We ran DFT (r2SCAN) on YGeTaO6 (P312, trigonal) and found that its average volume per atom is 12 Å³ per atom. We ran DFT-PBEsol on gahnite (ZnAl2O4) (applied [001]–[110] shear of +3%) and found that its conduction-band effective mass is 0.34 m₀. When the silver mercury aluminum selenide AgHg2AlSe4 (I-42m, tetragonal) is calculated with PET-OMat-S (machine-learned potential), the average volume per atom is 28 Å³ per atom. When the magnesium hafnium nitride MgHf2N (R3m, rhombohedral) is calculated with hybrid DFT (HSE06) (remark: doubtful: it includes the strain energy of another functional's geometry), the total energy with respect to the R-3m structure is 8.98 meV/atom. We ran DFT (r2SCAN) on the yttrium gallium oxide Y3GaO6 (R3, rhombohedral) and found that its ρ is 5.488 g/cm³, its mean distance to the closest neighbouring atom is 2.088 angstrom, its a-axis lattice constant is 5.591 angstrom, its lattice parameter c is 14.50 angstrom and its average nearest-neighbor distance at the 6-coordinate Ga site is 2.040 angstrom. When TaMnPd6 intermetallic (P4/mmm, tetragonal) is calculated with DFT (r2SCAN), the DOS within ~0.2 eV of EF is 0.283 states/eV per atom, the spin polarisation near the Fermi level is 19.29 %, the Hill-averaged shear modulus GH is 86.73 GPa, the Young's modulus E in the Hill approximation is 225.4 GPa, the elastic stiffness c11 is 272.0 GPa and the elastic stiffness c12 is 150.9 GPa. When Sn2Cd2S3Te (P4mm, tetragonal) (lattice fixed to that of Pb2Cd2S3Te) is calculated with hybrid DFT (HSE06), the theoretical band gap Eg is 0.0 eV. We ran r²SCAN+D3(BJ) on C10H10I4N2Pt (C2/m, monoclinic) and found that its conduction-band effective mass is 3.69 m₀. We ran DFT-PBEsol on Cd2SeTe (P-4m2) and found that its theoretical lowest direct band-gap energy E_dir is 0.401 eV. When RuPt intermetallic (Pmma, orthorhombic) is calculated with DFT-PBEsol, the ΔHf is 0.1 eV/atom. We ran DFT (LDA) on tiemannite (HgSe) (applied [110]–[001] shear of +3.6%) and found that its elastic strain energy is 2.559 meV/atom and its τ is 0.816 GPa. We ran PET-OMat-S (machine-learned potential) on Ti4Se3S (C2) (on the lattice of Zr4Se3S) and found that its bulk modulus B0 is 55 GPa. When Y3Co2In4 intermetallic (P-6, hexagonal) is calculated with hybrid DFT (HSE06), the DOS within ~0.2 eV of EF is 0.495 states/eV per atom. When the sodium lithium gold carbide Na2LiAu3C6 (R32, rhombohedral) is calculated with DFT (LDA), the conduction-band effective mass is 0.26 m₀. We ran PET-OMat-S (machine-learned potential) on MgAgAs-type ErNiSb and found that its average volume per atom is 21 Å³ per atom. In the lab, ErNiSb (F-43m) shows a volume of 20.55 Å³/atom (diffraction). When W3VCrN5 (R3m) is calculated with hybrid DFT (HSE06) (remark: not the ground state), the DOS within ~0.2 eV of EF is 0.284 states/eV per atom, the spin polarisation near the Fermi level is 11.95 % and the maximum local spin moment is 2.613 Bohr magnetons. We ran DFT (r2SCAN) on Sc4H11F (Cm) and found that its DOS within ~0.4 eV of EF is 0.039 states/eV per atom. We ran hybrid DFT (HSE06) on LTO La2NiO4 and found that its theoretical band gap Eg is 2.2 eV. Experimentally, it has a band gap of 4.0 eV (charge-transfer gap from optical and X-ray absorption spectra). We ran PET-OMat-S (machine-learned potential) on the strontium manganese oxide Sr2MnO3 (C2/c, monoclinic) (remark: not the ground state) and found that its minimum optical phonon frequency ω_min at the Γ point (imaginary modes negative) is 58.77 cm⁻¹. We ran DFT (LDA) on C18H16O4S2 (P21/c) (at 4 GPa) and found that its average volume per atom is 8 Å³ per atom. In experiments on C18H16O4S2 (P21/c) at ambient pressure, the volume is 10.39 Å³/atom (293 K, diffraction). We ran DFT-PBEsol on Nb2GaC MAX phase (P6_3/mmc, hexagonal) and found that its ΔHf is -0.6 eV/atom. We ran hybrid DFT (HSE06) on the scandium platinum antimonide ScPt5Sb (P4/mmm, tetragonal) and found that its DOS within ~0.2 eV of EF is 0.088 states/eV per atom, its Hill-averaged shear modulus GH is 81.23 GPa, its Young's modulus E in the Hill approximation is 214.2 GPa, its elastic stiffness c11 is 281.0 GPa, its elastic stiffness c12 is 150.0 GPa and its elastic stiffness c13 is 158.2 GPa. When HfSSe (P63mc) is calculated with r²SCAN+rVV10, the theoretical band gap Eg is 0.3 eV. We ran DFT (r2SCAN) on the ruthenium zirconium nitride RuZr5N5 (C2/m, monoclinic) (uniaxial strain ε = -1.5% along [100]) and found that its a-axis lattice constant is 9.912 angstrom, its lattice constant b is 4.650 angstrom, its lattice parameter c is 6.437 angstrom, its ρ is 7.411 g/cm³, its mean distance to the closest neighbouring atom is 2.203 angstrom and its smallest first-neighbour distance of ruthenium is 2.267 angstrom.